First-principles data

1. Hf3ZrO8 (Pmm2): PBE calculated smallest direct gap 4.521 eV
2. AlInPSb (R3m), -1% biaxial strain in the (0001) plane: r2SCAN+D3(BJ) calculated smallest direct gap 0.631 eV
3. TiZrPb2O6 (Pmm2), -1.5% uniaxial strain along [010]: r2SCAN+rVV10 calculated smallest direct gap 2.702 eV
4. 8H-SiC (P63mc), +0.75% biaxial strain in the (0001) plane: r²SCAN calculated smallest direct gap 3.284 eV [experimental value: unstrained SiC (3C, F-43m): smallest direct gap 5.8 eV (X5v-X1c critical point transition, assigned with band calculation, reflectivity)]
5. zinc-blende GaP (F-43m): HSE03 calculated smallest direct gap 2.692 eV [experimental value: smallest direct gap 2.9 eV (300 K)]
6. Sn2TiS4Se2 (P3m1): HSEsol calculated smallest direct gap 0.972 eV
7. TaSbO5 (I4mm): r²SCAN calculated smallest direct gap 2.599 eV
8. tetragonal ZrO2, -1.5% biaxial strain in the (001) plane: GW (G₀W₀@PBE) calculated smallest direct gap 5.795 eV [experimental value: ZrO2 (tetragonal, P42/nmc): smallest direct gap 5.87 eV (film, nanostructure, 5 nm layers in Al2O3 nanolaminate, Al2O3 absorption subtracted, optical transmission and reflection)]
9. Ti2BiNaO6 (P4mm), +0.5% biaxial strain in the (001) plane: r²SCAN calculated smallest direct gap 2.898 eV [experimental value: unstrained Bi0.5Na0.5TiO3 (rhombohedral perovskite, R3c): band gap 3.07 eV (powder, UV-vis absorption)]
10. alpha-cristobalite GeO2 (P41212), -1% biaxial strain in the (001) plane: PBEsol calculated smallest direct gap 3.055 eV [experimental value: unstrained GeO2 (rutile, P42/mnm): band gap 4.6 eV (single crystal, spectroscopic ellipsometry)]
11. Pb2RbCl5 (I4/mcm), at 3 GPa: GLLB-SC calculated smallest direct gap 5.886 eV [experimental value: Pb2RbCl5 (monoclinic, P21/c) at ambient pressure: band gap 4.83 eV]
12. Zr2TiHfO8 (P-1), +3% biaxial strain in the (001) plane, other dimensions held: PBEsol calculated smallest direct gap 2.363 eV
13. HfCl4 (P2/c), +1% uniaxial strain along [001]: HSE06@PBE calculated smallest direct gap 5.400 eV
14. Hf2SrBaO6 (P4/mmm): PBE calculated smallest direct gap 3.739 eV
15. Si3Ge3N8 (Cc), +3.6% shear strain between [001] and [010]: PBE calculated smallest direct gap 3.646 eV
16. Mg2AsBr (R-3m): TPSS calculated smallest direct gap 0.964 eV